Q: What does SCAN give for tetragonal AgAu4 [I4/m] (remark: doubtful: it includes the strain energy of another functional's geometry)?
A: The E_form is -0.05 eV/atom.

Task: estimate the DFT (PBEsol) result for YNi2C2 [Fddd].
Answer: E_form -0.07 eV/atom

Task: estimate the rev-vdW-DF2 result for monoclinic S3Sc2Se3Zr2 [Pm] (remark: doubtful: it includes the strain energy of another functional's geometry).
Answer: E_form -1.75 eV/atom

Task: estimate the SevenNet-0+D3(BJ) (machine-learned potential) result for HfSn4Se10 [P-3m1] (remark: doubtful: it relaxed to a cell whose proportions differ from the given one's by over 8%).
Answer: E_form -0.60 eV/atom

Task: estimate the hybrid DFT (HSE06) result for SiBiTe3 [P21/m] (remark: doubtful: it includes the strain energy of another functional's geometry).
Answer: E_form -0.03 eV/atom

Q: What does r2SCAN+rVV10 give for monoclinic C6HF2N3O6 [C2]?
A: The E_form is -0.28 eV/atom.

Task: estimate the DFT (r2SCAN) result for Ir2TiGa [Fm-3m].
Answer: E_form -0.77 eV/atom

Q: What does PET-OMat-S (machine-learned potential) give for Ca2Rh3Pt [R-3m]?
A: The E_form is -0.58 eV/atom.

Q: What does PET-MAD-S 1.6+D3(BJ) (machine-learned potential) give for ε-InSe [P-6m2]?
A: The E_form is -0.67 eV/atom.
In experiments on InSe (phase not stated), the formation enthalpy is -118 kJ/mol (powder, 298.15 K, uncertainty 13 kJ/mol, auxiliary data not documented, oxygen combustion calorimetry).

Task: estimate the BEEF-vdW result for Cu2AgIn4 [R-3m].
Answer: E_form 0.04 eV/atom

Task: estimate the DFT (PBEsol) result for trigonal AcLi2NaSb2 [P-3m1].
Answer: E_form -0.83 eV/atom

Task: estimate the DFT (r2SCAN) result for rhombohedral ordered In0.5Al0.5Se [R-3m].
Answer: E_form -0.69 eV/atom

Task: estimate the PET-OMat-S (machine-learned potential) result for orthorhombic Fe3Mn4Pt [Pmmm].
Answer: E_form -0.02 eV/atom

Task: estimate the MACE-MPA-0 (machine-learned potential) result for rhombohedral Cd3Mg2S2Te3 [R3m].
Answer: E_form -0.71 eV/atom

Q: What does SCAN+rVV10 give for trigonal HfPtSnTe6 [P3m1] (remark: doubtful: it includes the strain energy of another functional's geometry)?
A: The E_form is -0.47 eV/atom.

Task: estimate the r2SCAN-L result for trigonal manganese disulphide [P-3m1] (remark: doubtful: it includes the strain energy of another functional's geometry).
Answer: E_form -0.77 eV/atom
Measurements on MnS2 (Pa-3) find a formation enthalpy of -210 kJ/mol (298 K, thermochemical tables).

Task: estimate the SevenNet-0 (machine-learned potential) result for tetragonal Cu2Ni5V [I4/mmm].
Answer: E_form -0.09 eV/atom

Q: What does PET-OMAD-S (machine-learned potential) give for monoclinic Al7As6GaP2 [Pm]?
A: The E_form is -0.44 eV/atom.

Task: estimate the SCAN result for La4NiPdN4 [Cmmm] (remark: doubtful: it includes the strain energy of another functional's geometry).
Answer: E_form -1.36 eV/atom

Q: What does DFT (LDA) give for trigonal S6Sn3Te2Zr [P3m1] (remark: doubtful: it includes the strain energy of another functional's geometry)?
A: The E_form is -0.72 eV/atom.

Q: What does DFT (r2SCAN) give for tetragonal Al2Co2IrMn2Pt [P-4m2]?
A: The E_form is -0.66 eV/atom.

Q: What does PET-OMat-S (machine-learned potential) give for trigonal MgNi2Si2Zn3 [P3m1]?
A: The E_form is -0.24 eV/atom.

Q: What does hybrid DFT (HSE06) give for trigonal CsO8ScSe2 [P-3m1]?
A: The E_form is -1.61 eV/atom.

Q: What does SCAN give for rhombohedral NTi2Zn [R-3m] (remark: doubtful: it includes the strain energy of another functional's geometry)?
A: The E_form is -1.16 eV/atom.